{"formula": "BTe", "sg": "R-3m", "xc": "r2SCAN+rVV10", "remark": "without LO-TO splitting", "highest Γ-point phonon frequency [cm⁻¹]": 1000}
{"formula": "AgAlS2", "sg": "P3m1", "xc": "r²SCAN", "remark": "without LO-TO splitting", "highest Γ-point phonon frequency [cm⁻¹]": 445}
{"formula": "GaOPSe3", "sg": "P1", "xc": "r²SCAN", "remark": "without LO-TO splitting", "highest Γ-point phonon frequency [cm⁻¹]": 962}
{"formula": "P3RhSi3", "sg": "P2_1", "xc": "r²SCAN", "remark": "without LO-TO splitting", "highest Γ-point phonon frequency [cm⁻¹]": 514}
{"formula": "Br6CdIn4", "sg": "P4/mnc", "xc": "r2SCAN+rVV10", "remark": "without LO-TO splitting", "highest Γ-point phonon frequency [cm⁻¹]": 170}
{"formula": "cubic KClO4", "sg": "F-43m", "xc": "r²SCAN", "remark": "has imaginary modes; without LO-TO splitting", "highest Γ-point phonon frequency [cm⁻¹]": 1105}
{"formula": "BaBi2F12", "sg": "P-1", "xc": "r2SCAN+rVV10", "remark": "without LO-TO splitting", "highest Γ-point phonon frequency [cm⁻¹]": 608}
{"formula": "Ba2CaP2", "sg": "P21/c", "xc": "r2SCAN+rVV10", "remark": "without LO-TO splitting", "highest Γ-point phonon frequency [cm⁻¹]": 305}
{"formula": "AgP2Se6", "sg": "C2/c", "xc": "r2SCAN+rVV10", "remark": "without LO-TO splitting", "highest Γ-point phonon frequency [cm⁻¹]": 447}
{"formula": "α-MnTe", "sg": "P63/mmc", "measured": "MnTe (F-43m): highest zone-centre phonon = 190 cm⁻¹ (film, 17 K, Raman scattering)", "xc": "r2SCAN+rVV10", "remark": "without LO-TO splitting", "highest Γ-point phonon frequency [cm⁻¹]": 184}
{"formula": "CaO3Sn", "sg": "Imma", "xc": "r²SCAN", "remark": "without LO-TO splitting", "highest Γ-point phonon frequency [cm⁻¹]": 753}
{"formula": "ordered ZnSnAs1.5P0.5", "sg": "C2", "xc": "r2SCAN+rVV10", "remark": "without LO-TO splitting", "highest Γ-point phonon frequency [cm⁻¹]": 327}
{"formula": "MnInGaS4", "sg": "R3m", "xc": "r2SCAN+rVV10", "remark": "without LO-TO splitting", "highest Γ-point phonon frequency [cm⁻¹]": 382}
{"formula": "NaZnMoO4(OH)", "sg": "Pnma", "xc": "r²SCAN", "remark": "has imaginary modes; without LO-TO splitting", "highest Γ-point phonon frequency [cm⁻¹]": 3513}
{"formula": "RuB2-type B2Os", "xc": "r²SCAN", "remark": "without LO-TO splitting", "highest Γ-point phonon frequency [cm⁻¹]": 858}
{"formula": "Ag6TaF12", "sg": "R-3", "xc": "r²SCAN", "remark": "without LO-TO splitting", "highest Γ-point phonon frequency [cm⁻¹]": 679}
{"formula": "FeSi-type MnSi", "measured": "highest zone-centre phonon = 452 cm⁻¹ (single crystal, 17 K, Raman scattering)", "xc": "r²SCAN", "remark": "without LO-TO splitting", "highest Γ-point phonon frequency [cm⁻¹]": 447}
{"formula": "AgBaErS3", "sg": "C2/m", "xc": "r²SCAN", "remark": "without LO-TO splitting", "highest Γ-point phonon frequency [cm⁻¹]": 293}
{"formula": "DyS2Tl", "sg": "R-3m", "xc": "r2SCAN+rVV10", "remark": "without LO-TO splitting", "highest Γ-point phonon frequency [cm⁻¹]": 278}
{"formula": "AlGaSe5Sr2", "sg": "Cmc2_1", "xc": "r2SCAN+rVV10", "remark": "without LO-TO splitting", "highest Γ-point phonon frequency [cm⁻¹]": 339}
{"formula": "Sr2BiCoO6", "sg": "I4/m", "xc": "r2SCAN+U", "remark": "has imaginary modes; without LO-TO splitting", "highest Γ-point phonon frequency [cm⁻¹]": 657}
{"formula": "K3Mo2Br9", "sg": "P63/m", "xc": "r2SCAN+U+rVV10", "remark": "without LO-TO splitting", "highest Γ-point phonon frequency [cm⁻¹]": 251}
{"formula": "O6SrTeTi", "sg": "P312", "xc": "r²SCAN", "remark": "without LO-TO splitting", "highest Γ-point phonon frequency [cm⁻¹]": 696}
{"formula": "BaCuScSe3", "sg": "Cmcm", "xc": "r²SCAN", "remark": "without LO-TO splitting", "highest Γ-point phonon frequency [cm⁻¹]": 248}
{"formula": "CdCu2GeS3Te", "sg": "Cm", "xc": "r²SCAN", "remark": "without LO-TO splitting", "highest Γ-point phonon frequency [cm⁻¹]": 352}
{"formula": "Ba3O9Ru2Sr", "sg": "C2/c", "xc": "r²SCAN", "remark": "without LO-TO splitting", "highest Γ-point phonon frequency [cm⁻¹]": 778}
{"formula": "Ni3Sn-type InTi3", "xc": "r²SCAN", "remark": "without LO-TO splitting", "highest Γ-point phonon frequency [cm⁻¹]": 270}
{"formula": "In2S", "sg": "P31m", "xc": "r2SCAN+rVV10", "remark": "without LO-TO splitting", "highest Γ-point phonon frequency [cm⁻¹]": 193}
{"formula": "A15 Nb3Sb", "measured": "highest zone-centre phonon = 264.6 cm⁻¹ (single crystal, 33 K, Raman scattering)", "xc": "r²SCAN", "remark": "without LO-TO splitting", "highest Γ-point phonon frequency [cm⁻¹]": 241}
{"formula": "Ge2Pd2Tb", "sg": "I4/mmm", "xc": "r²SCAN", "remark": "without LO-TO splitting", "highest Γ-point phonon frequency [cm⁻¹]": 264}
{"formula": "BaMnO8P2", "sg": "P-3", "xc": "r2SCAN+U", "remark": "without LO-TO splitting", "highest Γ-point phonon frequency [cm⁻¹]": 1142}
{"formula": "IrLaO6Sc", "sg": "P-31c", "xc": "r²SCAN", "remark": "without LO-TO splitting", "highest Γ-point phonon frequency [cm⁻¹]": 725}